Cs3As [P6_3cm]; PBEsol; volume per atom 45.2 Å³ per atom; vs measured: volume = 46.77 Å³/atom (293 K, diffraction)